Calculated properties

Within HSE06, Al2GaN3 (space group C222) is found to have a computed smallest direct gap of 4.612 eV. When Al2GaN3 (alloy, P63mc) is measured, the band gap is 4.87 eV (film, optical transmittance and reflectance).